DFT results

monoclinic FeAg₃P₂O₈ (No. 12) was studied in PBE+U, where its maximum spin magnetic moment on a single atom equals 4.370 μ_B.
LuCrB3C (Pbam) was studied in GGA-PBE, where its maximum spin magnetic moment on a single atom equals 0.000 μ_B.
Within GGA-PBE, tetragonal Ga₈NiHf₂ (No. 123) is found to have a maximum spin magnetic moment on a single atom of 0.000 μ_B.
Within TPSS, tetragonal MnBaPAs (No. 139) is found to have a maximum spin magnetic moment on a single atom of 3.060 μ_B.
CsCr4O8 (I4/m) was studied in PBE+U, where its maximum spin magnetic moment on a single atom equals 2.590 μ_B.
rhombohedral VPdPb₃O₆ (No. 167) was studied in r²SCAN, where its maximum spin magnetic moment on a single atom equals 1.250 μ_B.
orthorhombic Rh₂FeLi₂C₂ (No. 55) was studied in GGA-PBE, where its maximum spin magnetic moment on a single atom equals 0.000 μ_B.
Within PBE+U, rhombohedral VCd₃AgO₆ (No. 167) is found to have a maximum spin magnetic moment on a single atom of 0.000 μ_B.
hexagonal SnCoV (No. 190) was studied in GGA-PBE, where its maximum spin magnetic moment on a single atom equals 0.050 μ_B.
Within PBE+U, rhombohedral Mn₁₇Gd₂C₃ (No. 166) is found to have a maximum spin magnetic moment on a single atom of 6.860 μ_B.
Within GGA-PBE, cubic Zn₁₆CuCo₆Zr₆ (No. 225) is found to have a maximum spin magnetic moment on a single atom of 0.370 μ_B.
Within GGA-PBE, LaTiO3 (P-3m1) (at 10 GPa) is found to have a maximum spin magnetic moment on a single atom of 0.338 μ_B. When LaTiO3 (orthorhombically distorted perovskite, Pnma) at ambient pressure is measured, the ordered moment is 0.46 μB (for Ti, neutron scattering).